First-principles data

compound, space group, case, method, theoretical band-gap energy [eV], experiment
tetragonal BaSrCl4, P4/mmm, 1/1 superlattice, DFT-LDA, 4.72, -
trigonal W2S3Se, P3m1, -, HSE06@PBE, 1.27, -
zinc-blende AlP, F-43m, -, revPBE, 1.62, "band gap = 2.45 eV (300 K, indirect absorption edge)"
BaNiPdAs2, P21/m, 1 + 1 superlattice, r²SCAN, 0.00, -